triclinic GaGe₈Si₃ in No. 1, far pair by PET-OMAD-S (machine-learned potential) -> interaction energy of the pair (negative for attraction) 0.179 eV
orthorhombic Ca₂Mg₂HfScGe₄ in No. 38 by PET-OMat-S (machine-learned potential) -> bulk modulus 67 GPa
HfZrCN in R3m, P substituting for N (next to 6 Hf), 1 in 8 by GGA-PBEsol -> substitution energy 3.15 eV
tetragonal Mg₆HgSn in No. 123, Sn-site As, 1 in 4 by PW91 (remark: doubtful: it includes the strain energy of another functional's geometry) -> substitution energy -0.41 eV
defect chalcopyrite mercury thiogallate, Hg-site In, 1 in 5 by r²SCAN -> lattice constant a 5.655 Å, lattice constant c 10.16 Å, mean distance from the doped site to its 4 nearest neighbours 2.557 Å, change in volume per atom 1.493 %
monoclinic CoNiSi₂ in No. 4, (1 0 0) slab, 13.4 Å film by GGA-PBE -> density of states within about 0.2 eV of the Fermi level 0.365 states/eV per atom
3R-molybdenum disulfide in No. 160, two-dimensional structure, 5 layers by GGA-PBEsol -> calculated smallest direct gap 1.436 eV
3C-silicon carbide in No. 216 by r²SCAN -> volume 10.4 Å³/atom; vs experiment: volume = 10.35 Å³/atom (diffraction)
rock-salt ZrN in Fm-3m, (001) surface, 4.6 Å film by GGA-PBEsol -> surface energy 1.65 J/m2
ZrNbMo4S12 in Cm by PBE+D3(BJ) -> volume 17.8 Å³/atom
Co3AlFe2 in P-3m1 by WC -> formation energy -0.26 eV/atom
monoclinic TiSnSSe₃ in No. 6, two-dimensional structure, 2 layers by GGA-PBE -> work function 5.70 eV
InGaAl2O6 in Cm by HSE06@PBE -> calculated band gap 4.38 eV
hexagonal InGaS₂ in No. 186, two-dimensional structure, 3 layers by RPBE+D3 (remark: doubtful) -> ionization energy 6.24 eV
cubic Ni₃RuSi₈ in No. 221 by GGA-PBEsol (remark: doubtful: it includes the strain energy of another functional's geometry) -> formation energy -0.43 eV/atom
tetragonal MgCdGe₂P₄ in No. 82 by GLLB-SC -> hole mass (harmonic mean over directions) 0.317 m_e